Calculated properties

hafnium zirconium nitride (HfZrN2) (space group P-6m2, #187), started as P-6m2 by GGA-PBEsol => electronic density of states near the Fermi level (within about 0.2 eV) 0.261 states/eV per atom
LaAgSbF (space group P4/nmm), -3% uniaxial strain along [001] by GGA-PBEsol => electronic density of states near the Fermi level (within about 0.2 eV) 0.035 states/eV per atom, total energy per atom referenced to zero strain 2.573 meV atom⁻¹, uniaxial normal stress (compression negative) -1.211 GPa
cadmium lead selenide (Cd3PbSe4) (space group Pm-3m, #221), on the lattice of Cd3PbS4 by GGA-PBEsol => electronic density of states near the Fermi level (within about 0.2 eV) 0.138 states/eV per atom, shear modulus (VRH average) 36.24 GPa, Hill-averaged Young's modulus 97.94 GPa, C11 211.4 GPa, C12 58.71 GPa, C44 20.87 GPa
Ga2B3N4As (space group Imm2, #44), on the lattice of Al2B3N4As by rev-vdW-DF2 => electronic density of states near the Fermi level (within about 0.2 eV) 0.141 states/eV per atom
iridium boride (Ir4B) (space group R-3m, #166), on the lattice of Pt4B by r²SCAN => electronic density of states near the Fermi level (within about 0.2 eV) 0.924 states/eV per atom
TiNbSe2Te2 (space group P3m1, #156), on the lattice of HfNbSe2Te2 by HISS => electronic density of states near the Fermi level (within about 0.2 eV) 0.431 states/eV per atom
Ti3Cu4 (space group I4/mmm), -1.5% uniaxial strain along [110] by SOGGA => electronic density of states near the Fermi level (within about 0.2 eV) 0.533 states/eV per atom, spin polarization ratio near the Fermi energy 2.38 %, largest atomic spin magnetic moment 0.254 μB; vs experimental value: unstrained Ti3Cu4 (I4/mmm): ordered moment = 0.17 μB (single crystal, for Ti, 5 K, single-crystal neutron diffraction)
Mn-Pt-Cu compound MnPtCu2 (space group P4/mmm, #123), at 2.5 GPa by BEEF-vdW => electronic density of states near the Fermi level (within about 0.2 eV) 0.322 states/eV per atom, Fermi velocity averaged over the Fermi surface 5.716 10⁵ m/s, spin polarization ratio near the Fermi energy -35.12 %, largest atomic spin magnetic moment 3.940 μB
Ti-Cu-Al compound Ti4CuAl (space group P4/mmm, #123), -0.75% biaxial strain in the (110) plane by GGA-PBEsol => electronic density of states near the Fermi level (within about 0.2 eV) 0.917 states/eV per atom, total energy per atom referenced to zero strain 1.061 meV atom⁻¹, average in-plane normal stress (+ tensile, − compressive) -1.225 GPa
HfZr2CoNi2Al3 (space group Amm2), +2% biaxial strain in the (001) plane by optB88-vdW => electronic density of states near the Fermi level (within about 0.2 eV) 0.729 states/eV per atom
Sc4SnSbTe2 (space group P2/m, #10) by HSE => electronic density of states near the Fermi level (within about 0.2 eV) 0.276 states/eV per atom
Ta2TiSiC4 (space group P3m1, #156), -2% biaxial strain in the (10-10) plane by HSE => electronic density of states near the Fermi level (within about 0.2 eV) 0.284 states/eV per atom, total energy per atom referenced to zero strain 9.299 meV atom⁻¹, average in-plane normal stress (+ tensile, − compressive) -6.346 GPa